First-principles data

| compound | symmetry | theory | volume [Å³/atom] | lab value |
|---|---|---|---|---|
| Hf₅NbC₃N₃ | P3m1 | MACE-MPA-0 (machine-learned potential) | 11.8 | - |
| BiScO₃ | Pnma | SevenNet-l3i5+D3(BJ) (machine-learned potential) | 13.0 | BiScO3 (C2): volume 13.73 Å³/atom (diffraction) |